Within DFT (PBEsol), hexagonal indium nitride (+1% biaxial strain in the (11-20) plane) (remark: without LO-TO splitting) is found to have a top optical phonon of 552 cm-1. Experimentally, InN (F-43m) has a highest zone-centre phonon of 457 cm⁻¹ (film, Raman scattering).